Simulation summary

MACE-MPA-0+D3(BJ) (machine-learned potential) run on ordered Sn0.5Ge0.5S2 [P3m1], In dopant on a Sn site (In_Sn), 1 in 4 finished: energy of substitution = 0.52 eV
PBE+D3(BJ) run on ScCl3 (scandium chloride) [R-3], Te dopant on a Cl site (Te_Cl), under +1.5% of biaxial strain in the (0001) plane, 1 in 24 finished: net spin magnetisation per cell = 1 μB, maximum spin magnetic moment on a single atom = 0.457 μB
DFT (PBEsol) run on ordered Hf0.5Ti0.5O2 [C2/m] finished: theoretical minimum direct energy gap = 2.986 eV
PET-OMAD-S+D3(BJ) (machine-learned potential) run on In3P2Sb [I-4m2] finished: cell volume per atom = 27.3 Å3/atom
DFT (PBE) run on CaHfO2F2 [R3m], (11-20) face, 5.5 Å film finished: IP = 7.14 eV
PET-OMat-S+D3(BJ) (machine-learned potential) run on beta-AgI, Te dopant on an I site (Te_I), 1 in 18 finished: energy of substitution = 1.29 eV
DFT (PBEsol) run on HfGe2 (hafnium germanide) [Cmcm], (001) face, 3.8 Å film finished: mean distance to the closest neighbouring atom = 2.621 Å, distance between the top and bottom atomic planes of the slab = 2.318 Å, shortest nearest-neighbor distance = 2.537 Å
DFT (PBEsol) run on B2 HfCo [Pm-3m], (110) surface, 8.8 Å film (remark: not the ground state) finished: E_surf = 1.86 J m-2
DFT (PBEsol) run on ordered ZnS0.5Se0.5 [R3m], (11-20) face, 7.8 Å film finished: mean distance to the closest neighbouring atom = 2.305 Å, distance between the top and bottom atomic planes of the slab = 6.430 Å, shortest nearest-neighbor distance = 2.254 Å
DFT (PBEsol) run on beta-NiAl, (110) face, 12.1 Å film finished: E_surf = 1.80 J m-2
GFN1-xTB (tight binding) run on InGa2Al3P6 [Cm] finished: cell volume per atom = 22.4 Å3/atom
DFT (PBE) run on Sr2Co2O5 (strontium cobalt oxide) [P4/mmm] finished: maximum spin magnetic moment on a single atom = 2.193 μB; vs experiment: SrCoO2.5 (Ima2): ordered moment = 3.12 μB (for Co, give or take 0.13, the larger of two, on the octahedral site, at 10 K, by neutron diffraction, on a powder)
DFT (PBE) run on TaNb3N4 [C2] finished: cell volume per atom = 10.9 Å3/atom
DFT (PBE) run on Cs2PtBr6 (cesium platinum bromide), thin (110)-oriented layer, about 8 Å thick (on the ordered crystal's own axes), with F for the outermost Br finished: E_vac − E_CBM = 4.14 eV
PET-MAD-S 1.6+D3(BJ) (machine-learned potential) run on GaAl2P3 (gallium aluminum phosphide) [P3m1] finished: formation energy from the elements = -0.65 eV/atom
DFT (PBE) run on ordered Sn0.625Ge0.125Si0.25 [Cm] finished: theoretical E_gap = 0.00 eV